Calculated properties

Within PBEsol, substitutional Sn on the Si site (SnSi) (site 4 of 4) in monoclinic Ti3MoSi4 in No. 6 (doped with 12.5% tin) is found to have a density of states within about 0.4 eV of the Fermi level of 0.604 states/eV per atom.
Within rev-vdW-DF2, substitutional vanadium on the W site in tetragonal WGeSi in No. 107 (doped with 20% vanadium) is found to have a density of states within about 0.4 eV of the Fermi level of 0.258 states/eV per atom.
A freestanding sheet of orthorhombic thallium(I) iodide (4-layer-thick film) was studied in LDA, where its ionization potential equals 5.33 eV. Experiment gives TlI (Cmcm) an ionisation energy of 5.6 eV (photoelectric emission).
Within PBEsol, the neutral Cl vacancy (VCl) in vacancy-ordered double perovskite cesium tin(IV) chloride (36-atom supercell, referenced to the pure elements) is found to have a formation energy of 2.23 eV.
monoclinic TaZrTe2S2 in No. 10 was studied in PBE+D3(BJ), where its density equals 6.978 g/cm³, its mean distance to the nearest neighbour equals 2.602 Å, its lattice constant a equals 6.221 Å, its lattice constant b equals 3.526 Å, its lattice constant c equals 6.436 Å and its β of the conventional cell equals 94.58 °.
Within rev-vdW-DF2, a sheet of CrPS4 in C2/m (2 layers) is found to have a largest spin moment on one atom of 2.777 μB.
Within MACE-MPA-0 (machine-learned potential), tetragonal RuNiSi4 in No. 123 (remark: doubtful: it relaxed to a cell whose proportions differ from the given one's by over 8%) is found to have a formation energy of -0.37 eV/atom.
Within PBE, a (100)-oriented film of In2AlN3 (thickness ≈ 10 Å, indices referred to the ordered cell) is found to have a calculated smallest direct gap of 0.784 eV.
Within PBE, orthorhombic Mg2ZnO3(001) in No. 71 (13.6 Å slab) is found to have a calculated band gap of 1.45 eV.
orthorhombic Co4HfZrSi2Ge2 in No. 38 was studied in PBE, where its volume equals 14.1 Å³/atom.
Within PBEsol, substitutional B on the N site (BN) in rhombohedral Ti2CN in No. 166 (site fraction 1/7) is found to have a substitution energy of 2.90 eV.
Within vdW-DF2, substitutional Sb on the S site (SbS) (site 1 of 4) in orthorhombic TaMo3S8 in No. 44 (doped with 12.5% antimony) is found to have a density of states within about 0.4 eV of the Fermi level of 0.502 states/eV per atom.
gamma-Si3N4 in Fd-3m was studied in PBEsol, where its density equals 3.979 g/cm³, its mean distance to the nearest neighbour equals 1.811 Å, its lattice constant a equals 7.766 Å and its mean distance from Si to its 4 nearest neighbours equals 1.851 Å. Experiment gives it a density of 3.93 g/cm³ (γ, powder, X-ray density, X-ray diffraction) and a = 7.8 Å (γ, powder, X-ray diffraction).
A sheet of ZrSSe in P3m1 (1 layer) was studied in LDA (remark: doubtful), where its ionization potential equals 5.99 eV.
Within LDA, substitutional N on the S site (NS) (next to 1 Hg and 3 Mg) in rhombohedral ordered Mg0.5Hg0.5S in No. 160 (biaxially strained by +1.5% in the (0001) plane ({111} in cubic notation), 25% replaced by nitrogen) (remark: doubtful: differences from other cells or methods may come from unequal k-meshes, smearings or other settings) is found to have a largest spin moment on one atom of 0.293 μB.
trigonal GaAlNAs(11-20) in No. 156 (7.2 Å slab) was studied in PW91 (remark: doubtful: it includes the strain energy of another functional's geometry), where its surface energy equals 0.16 J/m2.
A freestanding sheet of Hf3SnS4Se4 was studied in PBEsol, where its mean distance to the nearest neighbour equals 2.584 Å, its height between the outermost atoms equals 3.252 Å, its lattice constant a equals 7.331 Å, its lattice constant b equals 12.80 Å, its mean distance from Hf to its 6 nearest neighbours equals 2.597 Å and its mean distance from Sn to its 6 nearest neighbours equals 2.662 Å.
Within PBEsol, monoclinic Sc4InGa3N8 in No. 10 (remark: doubtful) is found to have a hole mass (harmonic mean over directions) of 0.287 m_e.
Within LDA, hexagonal potassium antimonide(0001) (5.3 Å slab) (remark: doubtful: it includes the strain energy of another functional's geometry) is found to have a surface energy of 0.24 J/m2.
The neutral Se vacancy (VSe) (next to 3 Cu and 1 Zn) in rhombohedral CuZnSe2 in No. 160 (28-atom supercell, referenced to the pure elements) was studied in PBE (remark: doubtful: it includes the strain energy of another functional's geometry), where its formation energy equals 1.47 eV.
Within LDA (VWN), AuCuIn in Cmcm is found to have a calculated band gap of 0.00 eV.
Within PET-OMat-S+D3(BJ) (machine-learned potential), monoclinic Bi4AsTe4Br in No. 12 is found to have a volume of 32.0 Å³/atom.
Fe substituting for Cu in La2CuAl7 in P4mm (1 in 4) was studied in SevenNet-0 (machine-learned potential), where its substitution energy equals 0.34 eV.
Ti8V2C3N3 in P3m1 was studied in PBE, where its density of states within about 0.4 eV of the Fermi level equals 0.650 states/eV per atom.
Substitutional Ti on the W site (TiW) in hexagonal tungsten mononitride in No. 186 (doped with 25% titanium) was studied in PBEsol, where its density of states within about 0.4 eV of the Fermi level equals 0.521 states/eV per atom.
orthorhombic MgPb(100) in No. 51 (10.7 Å slab) was studied in r²SCAN, where its work function equals 3.73 eV.
Within PET-OMat-S (machine-learned potential), orthorhombic ordered AlP0.6As0.4 in No. 44 is found to have a shear modulus (Hill average) of 43.56 GPa, a Young's modulus (Hill average) of 109.6 GPa, a Poisson's ratio (Hill average) of 0.259, a Vickers hardness (empirical estimate) of 6.577 GPa, a longitudinal speed of sound in a polycrystal of 6.832 km/s and a transverse speed of sound in a polycrystal of 3.898 km/s.
Within MACE-MPA-0 (machine-learned potential), Pt2GeSi in P21/m is found to have a volume of 16.0 Å³/atom.
O substituting for F (next to 3 Sn and 1 Sr) in SrSnF4 in R-3m (1 in 16) was studied in PBEsol, where its lattice constant a equals 4.061 Å, its lattice constant c equals 19.92 Å, its mean distance from the doped site to its 4 nearest neighbours equals 2.351 Å and its change in volume per atom equals -1.456 %.
A freestanding sheet of rhombohedral WSSe in No. 160 (1-layer) was studied in PBE+D3(BJ), where its cleavage energy equals 0.59 J/m2.
Within PBEsol, the (110) surface of ZrTiO4 in C2/m (3.6 Å film) is found to have a calculated band gap of 3.70 eV. Experiment gives bulk ZrTiO4 (alloy, Pbcn) a band gap of 3.65 eV (diffuse reflectance at room temperature).
The neutral Ge vacancy (VGe) in tetragonal Ge2SiN4 in No. 122 (calculated in a cell of 28 atoms) was studied in HSE06, where its calculated widest gap near the Fermi level equals 1.677 eV, its calculated gap between filled and empty levels equals 1.378 eV, its net spin moment of the cell equals 4 μB and its largest spin moment on one atom equals 0.548 μB.